DFT results

Experimentally, YBi (Fm-3m) has a resistivity of 20 μΩ cm (single crystal, 300 K, four-probe). According to GGA-PBEsol, B1 yttrium monobismuthide has an electrical resistivity at 300 K of 20 uOhm cm. At the r2SCAN meta-GGA level, YOs₂Si₂ (#139) shows an electrical resistivity at 300 K of 18 uOhm cm.